When a freestanding sheet of TiSSe (in-plane uniaxial ε = +2.4%, ⊥ shortest lattice translation) is calculated with DFT-r2SCAN, the lattice parameter a is 3.472 Å, the lattice parameter b is 6.191 Å, the average nearest-neighbor distance is 2.464 Å, the out-of-plane distance between the outermost atoms is 3.067 Å, the minimum distance from Se to its nearest neighbors is 2.571 Å and the longest center-to-vertex distance in the Se coordination polyhedron is 2.581 Å.
We ran DFT-PBEsol on La2SbO2 [I4/mmm] and found that its volume per atom is 22 Å³/atom.
We ran DFT-PBE on ordered Mg₀.₄Cd₀.₆Se₀.₂Te₀.₈ [#8] (+3% strain along [010], no Poisson relaxation) and found that its effective mass of electrons is 0.11 m₀.
We ran PET-MAD-S 1.6 (machine-learned potential) on Ta₅TiC₆ [#12] ((001) in-plane biaxial strain of +3%, no out-of-plane cell relaxation) and found that its strain energy per atom is 33.51 meV atom⁻¹ and its half-trace of the in-plane stress tensor (compression negative) is 15.64 GPa.
We ran HSE06@PBE on a freestanding sheet of ordered SnS₀.₅Se₀.₅ (in-plane uniaxial ε = +0.8%, ⊥ shortest lattice translation) and found that its conduction band minimum below the vacuum level is 3.2 eV.
We ran DFT-r2SCAN on cubic SrHfO₃ [#221] and found that its effective mass of electrons is 0.50 m₀.
When a freestanding sheet of HfSe₂ (strained +0.8% along both in-plane axes) is calculated with DFT-PBEsol (remark: doubtful), the calculated band gap is 0.5 eV.
When unstrained SnO2 (P42/mnm) is measured, the band gap is 3.62 eV (300 K). When anatase-type SnO₂ ((100) in-plane biaxial strain of -4.5%, no out-of-plane cell relaxation) is calculated with GW (G0W0@PBE), the calculated band gap is 4.2 eV.
When WSn₂ [#181] is calculated with SevenNet-0 (machine-learned potential), the volume per atom is 20 Å³/atom.
We ran DFT-PBE on Al₃AsSb₂ [#44] (-1% (001) biaxial strain) and found that its lattice parameter a is 4.249 Å, its lattice parameter b is 12.73 Å, its lattice parameter c is 6.113 Å, its density is 4.010 g/cm^3, its average nearest-neighbor distance is 2.552 Å and its minimum distance from Sb to its nearest neighbors is 2.666 Å.
We ran r2SCAN0 on Pb2SnTiO6 [P4mm] and found that its calculated E_g (direct) is 4.281 eV.
When ordered Ge₀.₃₇₅Si₀.₆₂₅ [#8] (+3% strain along [100], no Poisson relaxation) is calculated with DFT-PBEsol (remark: doubtful: the gap is so narrow that the bands may be inverted), the effective mass of electrons is 0.25 m₀.
We ran DFT (LDA) on Y₂Mn₂Se₇ [#227] (remark: not the ground state) and found that its magnetic moment is 0.6 μB per atom.
We ran DFT-PBE on Ba₂ScTaO₆ [#123] (+1% (110) biaxial strain) and found that its strain energy per atom is 2.281 meV atom⁻¹ and its half-trace of the in-plane stress tensor (compression negative) is 2.713 GPa.
When CsScCl₄ [#137] is calculated with DFT-PBE (remark: doubtful: it includes the strain energy of another functional's geometry), the formation enthalpy is -2.1 eV/atom.
When CsYMg₈ [#12] is calculated with PET-OMat-S (machine-learned potential), the G_Hill is 10.92 GPa and the modulus of elasticity (Hill average) is 27.57 GPa.
We ran r2SCAN+D3(BJ) on WAsI [#6] ((001) in-plane biaxial strain of -4.5%, no out-of-plane cell relaxation) and found that its calculated band gap is 0.0 eV.
We ran DFT-HSE06 on ilmenite KSbO₃ and found that its calculated E_g (direct) is 4.669 eV.
We ran DFT-PBE on La₂MnAlO₆ [#123] (at p = 8 GPa) (remark: doubtful) and found that its magnetic moment is 0.3 μB per atom.
We ran r2SCAN+D3(BJ) on ordered WNbSe₃.₅Te₀.₅ [#6] and found that its volume per atom is 22 Å³/atom.
We ran DFT-PBEsol on Nb2W3 [Fmmm] (-1.5% biaxial strain in the (001) plane) and found that its lattice parameter a is 3.142 Å, its lattice parameter b is 4.435 Å, its lattice parameter c is 23.02 Å, its density is 15.27 g/cm^3, its average nearest-neighbor distance is 2.718 Å and its minimum distance from W to its nearest neighbors is 2.718 Å.
When PtPdFe₂ [#47] is calculated with PET-OMat-S (machine-learned potential) (remark: without LO-TO splitting), the highest optical phonon frequency at Γ is 225 cm⁻¹.
When Si2CGe [R3m] is calculated with DFT-PBEsol, the formation enthalpy is 0.3 eV/atom.
When KNaP2O6 [R3] is calculated with SevenNet-0 (machine-learned potential), the G_Hill is 55.86 GPa, the modulus of elasticity (Hill average) is 116.1 GPa, the stiffness matrix element C11 is 189.2 GPa, the stiffness matrix element C12 is 33.97 GPa, the stiffness matrix element C13 is -36.83 GPa and the stiffness matrix element C33 is 114.1 GPa.
When LiY2Al [Fm-3m] is calculated with DFT-r2SCAN, the electronic density of states near the Fermi level (within about 0.2 eV) is 0.695 states/eV per atom and the Fermi velocity averaged over the Fermi surface is 2.394 10⁵ m/s.
We ran PET-OMat-S (machine-learned potential) on TiWAl₂ [#139] (remark: without LO-TO splitting) and found that its highest optical phonon frequency at Γ is 336 cm⁻¹.
When MgZn2 (η', distorted Ni2In (B8_2) type, P21/m) is measured, the density is 4.34 g/cm³ (density from lattice constants, precipitate in Al-Zn-Mg alloy, electron diffraction). When MgZn₂ [#15] is calculated with DFT-r2SCAN, the density is 5.282 g/cm^3, the average nearest-neighbor distance is 2.720 Å, the lattice parameter a is 8.475 Å, the lattice parameter b is 4.744 Å, the lattice parameter c is 5.761 Å and the conventional unit cell angle β is 122.6 degrees.
In the lab, unstrained KRu4O8 (I4/m) shows a volume of 11.75 Å³/atom (diffraction). We ran PET-OMat-S (machine-learned potential) on hollandite-type KRu₄O₈ (uniaxially strained by +1% along [001]) and found that its volume per atom is 12 Å³/atom.
We ran DFT-PBEsol on ordered BaZr₀.₅Ti₀.₅O₃ [#123] (under +2.4% shear between [100] and [001]) and found that its strain energy per atom is 2.483 meV atom⁻¹ and its shear stress τ is 2.425 GPa.
We ran MACE-MPA-0 (machine-learned potential) on MgPbS₂ [#59] and found that its formation enthalpy is -0.9 eV/atom.
We ran MACE-MPA-0 (machine-learned potential) on VWSi4 [F222] and found that its lowest optical-branch frequency at the BZ center (negative for an imaginary mode) is 155.8 cm⁻¹.
When a freestanding sheet of GaS is calculated with DFT-PBE, the lowest optical-branch frequency at the BZ center (negative for an imaginary mode) is 67.74 cm⁻¹.